Computed values

Q: What does r²SCAN with spin–orbit coupling give for Cs₂Pt(CN)₄Cl₂ (C2/c, #15)?
A: The r2SCAN gap with the coupling is 2.99 eV.

Task: estimate the r²SCAN with spin–orbit coupling result for NaAuH₃ (P1̄, #2).
Answer: r2SCAN gap with the coupling 2.01 eV

Task: estimate the r²SCAN with spin–orbit coupling result for Rb2Tl2CdBr6 (C2/m).
Answer: r2SCAN gap with the coupling 3.15 eV

Task: estimate the r²SCAN with spin–orbit coupling result for MgAl₂O₄ (R3m, #160).
Answer: r2SCAN gap with the coupling 5.35 eV

Task: estimate the r²SCAN with spin–orbit coupling result for Sr₂BiAlO₆ (Fm3̄m, #225).
Answer: r2SCAN gap with the coupling 0.96 eV

Q: What does r²SCAN with spin–orbit coupling give for RbGeBr2Cl (P4/mmm)?
A: The r2SCAN gap with the coupling is 0.31 eV.

Q: What does r²SCAN with spin–orbit coupling give for FrBa2Nb3O10 (P4/mmm)?
A: The r2SCAN gap with the coupling is 1.87 eV.

Q: What does r²SCAN with spin–orbit coupling give for ThMgAsN (R3̄m, #166)?
A: The r2SCAN gap with the coupling is 1.54 eV.

Q: What does r²SCAN with spin–orbit coupling give for K4TiS4 (P42/nmc)?
A: The r2SCAN gap with the coupling is 2.91 eV.

Task: estimate the r²SCAN with spin–orbit coupling result for Na₂CdTeS (P3m1, #156).
Answer: r2SCAN gap with the coupling 1.73 eV

Task: estimate the r²SCAN with spin–orbit coupling result for Li₁₀ZnP₄S₁₆ (P1, #1).
Answer: r2SCAN gap with the coupling 3.09 eV

Task: estimate the r²SCAN with spin–orbit coupling result for KBiHgBr₆ (P312, #149).
Answer: r2SCAN gap with the coupling 2.61 eV

Task: estimate the r²SCAN with spin–orbit coupling result for K₂Rh₂GeO₆ (C2/m, #12).
Answer: r2SCAN gap with the coupling 2.29 eV

Task: estimate the r²SCAN with spin–orbit coupling result for Sr₄GaON₃ (Pbca, #61).
Answer: r2SCAN gap with the coupling 1.68 eV

Task: estimate the r²SCAN with spin–orbit coupling result for ZnGaAlTe4 (I-4).
Answer: r2SCAN gap with the coupling 1.26 eV

Q: What does r²SCAN with spin–orbit coupling give for Rb₃HgZn₂F₉ (P3̄m1, #164)?
A: The r2SCAN gap with the coupling is 2.69 eV.

Q: What does r²SCAN with spin–orbit coupling give for AgScHfS4 (Imma)?
A: The r2SCAN gap with the coupling is 0.97 eV.

Q: What does r²SCAN with spin–orbit coupling give for YF3 (P63/mmc)?
A: The r2SCAN gap with the coupling is 8.20 eV.

Task: estimate the r²SCAN with spin–orbit coupling result for P₂Te₂O₉ (Cc, #9).
Answer: r2SCAN gap with the coupling 4.08 eV
In experiments on it, the band gap is 4.3 eV.

Q: What does r²SCAN with spin–orbit coupling give for RbAgBaBr4 (P21/m)?
A: The r2SCAN gap with the coupling is 3.39 eV.

Q: What does r²SCAN with spin–orbit coupling give for LaBiGeO₅ (Pbca, #61)?
A: The r2SCAN gap with the coupling is 3.72 eV.

Q: What does r²SCAN with spin–orbit coupling give for C₂₈H₃₀N₄O₂S₂ (P1̄, #2)?
A: The r2SCAN gap with the coupling is 1.06 eV.

Task: estimate the r²SCAN with spin–orbit coupling result for C₁₃H₁₀N₄O (P1̄, #2).
Answer: r2SCAN gap with the coupling 2.39 eV

Task: estimate the r²SCAN with spin–orbit coupling result for Ba₃Sn₂Sb₂ (C2/m, #12).
Answer: r2SCAN gap with the coupling 0.00 eV

Task: estimate the r²SCAN with spin–orbit coupling result for RbTl₂TaF₈ (P2/m, #10).
Answer: r2SCAN gap with the coupling 3.40 eV

Q: What does r²SCAN with spin–orbit coupling give for Cs₃SrCu₂(SCN)₇ (I4̄2m, #121)?
A: The r2SCAN gap with the coupling is 3.27 eV.

Task: estimate the r²SCAN with spin–orbit coupling result for perovskite SrGeO₃.
Answer: r2SCAN gap with the coupling 0.95 eV
Measurements on it find a band gap of 2.7 eV (cubic perovskite).

Task: estimate the r²SCAN with spin–orbit coupling result for KGaSe3 (P1).
Answer: r2SCAN gap with the coupling 2.01 eV

Task: estimate the r²SCAN with spin–orbit coupling result for Y2MgPtO6 (R3).
Answer: r2SCAN gap with the coupling 2.71 eV

Q: What does r²SCAN with spin–orbit coupling give for AgAlO₂ (I4̄2d, #122)?
A: The r2SCAN gap with the coupling is 1.13 eV.
Measurements on AgAlO2 (Pna21) find a band gap of 2.95 eV (powder).

Q: What does r²SCAN with spin–orbit coupling give for SrCa₅Br₁₂ (C2/m, #12)?
A: The r2SCAN gap with the coupling is 4.94 eV.

Task: estimate the r²SCAN with spin–orbit coupling result for RbLiS (P4/nmm).
Answer: r2SCAN gap with the coupling 3.39 eV